Crystal, Space group, System, Functional, Remark, ω_max(Γ) [1/cm], observed
NbWMo2, "Fm-3m, no. 225", -, DFT (PBEsol), without LO-TO splitting, 250, -
NaCl-type rubidium iodide, -, -, DFT (PBE), without LO-TO splitting, 65, "RbI (Fm-3m): highest zone-centre phonon = 76 cm⁻¹ (film, far-infrared transmission)"
L12 ScPd3, Pm-3m, -, DFT (PBEsol), without LO-TO splitting, 216, -
cubic BaF2, Fm-3m, -1% biaxial strain in the (111) plane, DFT (PBEsol), without LO-TO splitting, 250, "unstrained BaF2 (fluorite, Fm-3m): highest zone-centre phonon = 240.9 cm⁻¹ (single crystal, 300 K, Raman spectroscopy)"